Compound & Space group & Case & Functional & Remark & Result & experiment \\
\hline
Sn$_{8}$Ba$_{3}$Li$_{4}$ & C2/m & - & HSE06+SOC & - & σ/τ (undoped, best-conducting axis, 300 K) 79 ×10¹⁸ per Ω m s; σ/τ (undoped, best-conducting axis, 600 K) 84 ×10¹⁸ per Ω m s; σ/τ (undoped, best-conducting axis, 900 K) 90 ×10¹⁸ per Ω m s; second-highest principal conductivity over scattering time at room temperature without doping 37 ×10¹⁸ per Ω m s; second-highest principal conductivity over scattering time at 600 K without doping 36 ×10¹⁸ per Ω m s; second-highest principal conductivity over scattering time at 900 K without doping 37 ×10¹⁸ per Ω m s & - \\
La$_{2}$BaO$_{4}$ & Cmcm & at 300 K & r²SCAN & - & κ$_{L}$ ∥ a (within one 100 nm grain) 4.1 W/m-K; lattice contribution to the thermal conductivity along b within one grain of size 100 nm 2.2 W/m-K; intragrain lattice thermal conductivity along c for a grain size of 100 nm 1.8 W/m-K & - \\
Ag2CdGeS4 & Pmn21 & - & r²SCAN & - & vibrational Helmholtz free energy at 50 K 32 meV atom⁻¹; vibrational Helmholtz free energy at 100 K 26 meV atom⁻¹; vibrational Helmholtz free energy at 200 K 3 meV atom⁻¹; vibrational Helmholtz free energy at 298 K -30 meV atom⁻¹; vibrational Helmholtz free energy at 600 K -174 meV atom⁻¹; vibrational Helmholtz free energy at 1000 K -424 meV atom⁻¹ & - \\
AgCuS (silver copper sulfide) & Pnma & - & r²SCAN & - & vibrational Helmholtz free energy at 50 K 26 meV atom⁻¹; vibrational Helmholtz free energy at 100 K 18 meV atom⁻¹; vibrational Helmholtz free energy at 200 K -9 meV atom⁻¹; vibrational Helmholtz free energy at 298 K -47 meV atom⁻¹; vibrational Helmholtz free energy at 600 K -207 meV atom⁻¹; vibrational Helmholtz free energy at 1000 K -479 meV atom⁻¹ & - \\
FeCaOSe & Cmc2$_{1}$ & - & HSE06 & - & ε$_{inf}$ 4.90; index of refraction (n) 2.21; optical anisotropy Δn 0.136; normal-incidence reflectance below the band gap 0.143; electronic dipole polarizability 10.1 Å³ per formula unit & - \\
MnSnO3 & R3c & at 600 K & r2SCAN+U & - & lattice thermal conductivity κ$_{L}$ in the a direction 5.2 W/m-K; lattice thermal conductivity along [010] 5.2 W/m-K; κ$_{lat}$ (c axis) 5.3 W/m-K & - \\
Y$_{2}$Zr$_{2}$O$_{7}$ (yttrium zirconate) & Fd$\bar{3}$m & hole-type charge carriers & HSE06+SOC & - & Seebeck coefficient S at room temperature and doping concentration 1e+18 cm⁻³ 724 uV/K; Seebeck coefficient S at room temperature and doping concentration 1e+19 cm⁻³ 526 uV/K; Seebeck coefficient S at room temperature and doping concentration 1e+20 cm⁻³ 330 uV/K; Seebeck coefficient S at room temperature and doping concentration 1e+21 cm⁻³ 154 uV/K & - \\
Hf$_{2}$TeS$_{6}$ & C2/m & - & r2SCAN+rVV10 & - & avg. on-site spring constant k of Hf 174 N/m; avg. on-site spring constant k of Te 148 N/m; avg. on-site spring constant k of S 120 N/m & - \\
GdNaO$_{2}$ & I4$_{1}$/amd & - & r²SCAN & - & vibrational Helmholtz free energy at 50 K 49 meV atom⁻¹; vibrational Helmholtz free energy at 100 K 47 meV atom⁻¹; vibrational Helmholtz free energy at 200 K 35 meV atom⁻¹; vibrational Helmholtz free energy at 298 K 14 meV atom⁻¹; vibrational Helmholtz free energy at 600 K -90 meV atom⁻¹; vibrational Helmholtz free energy at 1000 K -286 meV atom⁻¹ & - \\
Ba2PN3 & P-1 & at 300 K & r²SCAN & - & κ$_{L}$ ∥ a (within one 100 nm grain) 1.2 W/m-K; lattice contribution to the thermal conductivity along b within one grain of size 100 nm 1.5 W/m-K; intragrain lattice thermal conductivity along c for a grain size of 100 nm 1.5 W/m-K & - \\
ordered In$_{0.875}$Al$_{0.125}$Sb & F$\bar{4}$3m & - & r2SCAN+rVV10 and r2SCAN & - & effective longitudinal optical phonon frequency 23 meV & - \\
HfTi3N4 & Pm-3m & - & r²SCAN & - & avg. on-site spring constant k of Hf 334 N/m; avg. on-site spring constant k of Ti 158 N/m; avg. on-site spring constant k of N 228 N/m & - \\
GaC4N2H4Cl3 & C2/c & - & r2SCAN+rVV10 & - & vibrational Helmholtz free energy at 50 K 164 meV atom⁻¹; vibrational Helmholtz free energy at 100 K 162 meV atom⁻¹; vibrational Helmholtz free energy at 200 K 152 meV atom⁻¹; vibrational Helmholtz free energy at 298 K 138 meV atom⁻¹; vibrational Helmholtz free energy at 600 K 69 meV atom⁻¹; vibrational Helmholtz free energy at 1000 K -64 meV atom⁻¹ & - \\
elpasolite Rb2NaAlF6 & Fm-3m & holes & HSE06+SOC & The holes are so heavy that they may hop rather than move in bands, which the calculation assumes & Seebeck coefficient S at room temperature and doping concentration 1e+18 cm⁻³ 837 uV/K; Seebeck coefficient S at room temperature and doping concentration 1e+19 cm⁻³ 638 uV/K; Seebeck coefficient S at room temperature and doping concentration 1e+20 cm⁻³ 440 uV/K; Seebeck coefficient S at room temperature and doping concentration 1e+21 cm⁻³ 243 uV/K & - \\
SnSe (tin monoselenide) & P2$_{1}$/m & at 300 K & r2SCAN+rVV10 & - & lattice thermal conductivity κ$_{L}$ in the a direction 1.2 W/m-K; lattice thermal conductivity along [010] 2.0 W/m-K; κ$_{lat}$ (c axis) 0.84 W/m-K & SnSe (Pnma): thermal conductivity = 1 W/(m K) (polycrystal, 95% dense, 295 K, laser flash), thermal conductivity = 1.7 W/(m K) (along c, 300 K, PPMS thermal transport option and laser flash) \\
TiBaSi$_{3}$O$_{9}$ & P$\bar{6}$c2 & at 600 K & r²SCAN & - & third- to second-order force ratio F$_{3}$/F$_{2}$ in percent at classical thermal displacements 19; percent of heat-carrying phonon scattering due to four-phonon processes 14; percentage contribution of tunneling to thermal conductivity 39 & - \\